DFT results

When Cu3Ni (P63/mmc) is calculated with hybrid DFT (HSE06) (remark: doubtful: it includes the strain energy of another functional's geometry), the energy of formation is 0.08 eV per atom.

We ran PET-OMAD-S (machine-learned potential) on Zn₃Cd₂S₄Te (R3m, No. 160) and found that its energy of formation is -0.61 eV per atom.

We ran hybrid DFT (HSE06) on SnLa₃Mg₂ (Cmmm, No. 65) (remark: doubtful: it includes the strain energy of another functional's geometry) and found that its energy of formation is -0.43 eV per atom.

When HfSi₅Mo₂Ru₄ (I4/mmm, No. 139) is calculated with PET-OMAD-S (machine-learned potential), the energy of formation is -0.60 eV per atom.

When InBiSb2Se2Te4 (Pm) is calculated with HSE06+D3(BJ) (remark: doubtful: it includes the strain energy of another functional's geometry), the energy of formation is -0.25 eV per atom.

When Cu₅AgAl₂ (P4/mmm, No. 123) is calculated with DFT (PBEsol), the energy of formation is -0.14 eV per atom.

When ZnPdScY (Amm2, No. 38) is calculated with DFT (PBEsol), the energy of formation is -0.57 eV per atom.

We ran DFT (PBEsol) on HfPtPdZn (I-4m2) and found that its energy of formation is -0.81 eV per atom.

When NaGaIn2F6 (R-3m) is calculated with hybrid DFT (HSE06), the energy of formation is -2.38 eV per atom.

When WNb₂B₆ (R-3m, No. 166) is calculated with rev-vdW-DF2, the energy of formation is -0.51 eV per atom.

When TiSn3O8 (Immm) is calculated with r²SCAN+D3(BJ), the energy of formation is -2.25 eV per atom.

We ran DFT (r2SCAN) on Cr₈Ta₃Hf (P-4m2, No. 115) and found that its energy of formation is 0.06 eV per atom.

We ran DFT (PBEsol) on Ga₅N₄P (Imm2, No. 44) and found that its energy of formation is -0.42 eV per atom.

When Ba2MgSbO6 (Fm-3m) is calculated with SevenNet-0 (machine-learned potential), the energy of formation is -2.29 eV per atom.

We ran RPA@r²SCAN on AlTi₂N (R3m, No. 160) and found that its energy of formation is -1.16 eV per atom.

When CrCo₂S₄ (P-42m, No. 111) is calculated with vdW-DF-cx (remark: doubtful: it includes the strain energy of another functional's geometry), the energy of formation is -0.55 eV per atom.

We ran DFT (r2SCAN) on Ag3In3TeSe5 (Cm) and found that its energy of formation is -0.43 eV per atom.

We ran DFT (PBEsol) on scheelite strontium tungstate (I4₁/a, No. 88) and found that its energy of formation is -2.71 eV per atom. Experiment gives SrWO4 (I41/a) a formation enthalpy of -1639 kJ/mol, or -2.832 eV/atom (298 K, Barin's thermochemical tables).

When AgPtLa₂ (P4/mmm, No. 123) is calculated with hybrid DFT (HSE06) (remark: doubtful: it includes the strain energy of another functional's geometry), the energy of formation is -0.73 eV per atom.

We ran PET-OMAD-S (machine-learned potential) on HgPb₃Se₂Te₂ (R-3m, No. 166) and found that its energy of formation is -0.32 eV per atom.

When CoCaGeSi₂ (I4mm, No. 107) is calculated with DFT (PBEsol), the energy of formation is -0.54 eV per atom.

When ZnCuSr₂ (R3m, No. 160) is calculated with optPBE-vdW, the energy of formation is -0.21 eV per atom.

When ZnAgNaS₂ (P3m1, No. 156) is calculated with DFT (PBEsol), the energy of formation is -0.61 eV per atom.

When Ta2Cu2In (I4/mmm) is calculated with r²SCAN+SOC (remark: doubtful: it includes the strain energy of another functional's geometry), the energy of formation is 0.15 eV per atom.

When NbRhZn (I4mm) is calculated with DFT (r2SCAN), the energy of formation is -0.33 eV per atom.

We ran hybrid DFT (HSE06) on SnOsZr (P-62m, No. 189) and found that its energy of formation is -0.34 eV per atom.

When AlTi₂ZrB (P4/mmm, No. 123) is calculated with MS-B86bl, the energy of formation is -0.38 eV per atom.

When GaSr₂PO₆ (Fm-3m, No. 225) is calculated with DFT (PBEsol), the energy of formation is -2.46 eV per atom.

We ran rVV10 on CdCa₂I₅Br (Cm, No. 8) and found that its energy of formation is -1.67 eV per atom.

We ran DFT (PBEsol) on Al₆NbTi (Cmmm, No. 65) and found that its energy of formation is -0.42 eV per atom.

We ran DFT (PBEsol) on AlZnTi₂ (P4/mmm, No. 123) and found that its energy of formation is -0.32 eV per atom.

When ScCdSe₂ (P4/mmm, No. 123) is calculated with DFT (r2SCAN), the energy of formation is -1.20 eV per atom.